Debye temperature: calculated and measured

### ZrCoBi (F-43m)
| source | value | notes |
|---|---|---|
| measured | 314 K | polycrystal, 295 K, from elastic constants, ultrasonic speeds of sound |
| PET-OMAD-S (machine-learned potential) | 312.7 K | calculated |
| DFT (PBEsol) | 321 K | calculated |
| MACE-MPA-0 (machine-learned potential) | 317.9 K | calculated |
| DFT (r2SCAN) | 323 K | calculated |

### A15 V3Si (Pm-3n)
| source | value | notes |
|---|---|---|
| measured | 530 K | - |
| PET-OMAD-S (machine-learned potential) | 542.5 K | calculated |
| DFT (r2SCAN) | 387.4 K | calculated |
| PET-OMat-S (machine-learned potential) | 495.6 K | calculated |
| DFT (PBEsol) | 352.1 K | calculated |
| SevenNet-l3i5 (machine-learned potential) | 433.9 K | calculated |

### stannite-type Cu2CoSnSe4
| source | value | notes |
|---|---|---|
| measured | 236 K | stannite, ceramic, 97% dense, 300 K, from elastic constants, ultrasonic |
| DFT (r2SCAN) | 256 K | calculated |

### CeNi5 (P6/mmm)
| source | value | notes |
|---|---|---|
| measured | 347 K | calorimetric |
| DFT (r2SCAN) | 396 K | calculated |

### tetragonal BiOBr (P4/nmm)
| source | value | notes |
|---|---|---|
| measured | 168 K | single crystal, calorimetric, relaxation calorimetry |
| r2SCAN+rVV10 | 222 K | calculated |

### CsCl-type LaAg (Pm-3m)
| source | value | notes |
|---|---|---|
| measured | 125 K | cubic, calorimetric |
| DFT (PBEsol) | 154.6 K | calculated |
| DFT (r2SCAN) | 162.8 K | calculated |
| DFT (PBE) | 145.5 K | calculated |
| PET-OMat-S (machine-learned potential) | 177.5 K | calculated |
| PET-MAD-S 1.6 (machine-learned potential) | 118.2 K | calculated |

### Mn5Si3-type Y5Si3
| source | value | notes |
|---|---|---|
| measured | 348 K | calorimetric, low-temperature specific heat |
| DFT (r2SCAN) | 403 K | calculated |

### diamond-cubic Ge (Fd-3m)
| source | value | notes |
|---|---|---|
| measured | 373 K | calorimetric |
| measured | 374 K | pure |
| measured | 360 K | diamond, mean value |
| DFT (PBE) | 337.4 K | calculated |
| PET-OMat-S (machine-learned potential) | 328.3 K | calculated |
| OFR2 | 368 K | calculated |
| GFN1-xTB (tight binding) | 296.4 K | calculated |
| vdW-DF2 | 300 K | calculated |

### Be (P63/mmc)
| source | value | notes |
|---|---|---|
| measured | 1440 K | calorimetric, low-temperature limit |
| DFT (r2SCAN) | 1524 K | calculated |
| DFT (PBEsol) | 1487 K | calculated |
| MACE-MPA-0 (machine-learned potential) | 1376 K | calculated |
| SevenNet-l3i5 (machine-learned potential) | 955.1 K | calculated |
| DFT (PBE) | 1483 K | calculated |

### UCo3B2 (P6/mmm)
| source | value | notes |
|---|---|---|
| measured | 345 K | calorimetric, T^3 term of low-temperature specific heat |
| DFT (r2SCAN) | 520 K | calculated |

### rutile NiF2 (P42/mnm)
| source | value | notes |
|---|---|---|
| measured | 459 K | single crystal, from elastic constants |
| measured | 461.9 K | rutile, 300 K, from elastic constants, from Hill average sound velocities at room temperature, ultrasonic pulse |
| DFT (PBE) | 433.3 K | calculated |
| PBE0 | 466 K | calculated |
| hybrid DFT (HSE06) | 466 K | calculated |
| DFT-LDA | 419 K | calculated |
| DFT (PBEsol) | 431.2 K | calculated |

### LaRhIn5 (P4/mmm)
| source | value | notes |
|---|---|---|
| measured | 245 K | calorimetric, specific heat |
| DFT (r2SCAN) | 260 K | calculated |

### YB6 (Pm-3m)
| source | value | notes |
|---|---|---|
| measured | 922 K | - |
| measured | 706 K | CaB6-type cubic, single crystal, calorimetric, low-temperature specific heat |
| measured | 570 K | diffraction, x-ray |
| DFT (PBE) | 714.7 K | calculated |
| DFT-LDA | 656 K | calculated |
| DFT (PBEsol) | 719.5 K | calculated |
| r2SCAN+rVV10 | 683 K | calculated |
| DFT (r2SCAN) | 747 K | calculated |

### HgCr2Se4 (Fd-3m)
| source | value | notes |
|---|---|---|
| measured | 540 K | spinel, high temperature range |
| DFT (r2SCAN) | 240 K | calculated |
| DFT-LDA | 229 K | calculated |
| PBE0 | 253 K | calculated |
| hybrid DFT (HSE06) | 253 K | calculated |
| DFT (PBE) | 227 K | calculated |

### cubic CuSe2
| source | value | notes |
|---|---|---|
| measured | 250 K | calorimetric, low-temperature specific heat |
| DFT (r2SCAN) | 266 K | calculated |
| DFT (PBEsol) | 272.5 K | calculated |
| PET-OMAD-S (machine-learned potential) | 236.2 K | calculated |

### Y2CoGa8 (P4/mmm)
| source | value | notes |
|---|---|---|
| measured | 349 K | tetragonal, single crystal, calorimetric, heat capacity |
| DFT (r2SCAN) | 351 K | calculated |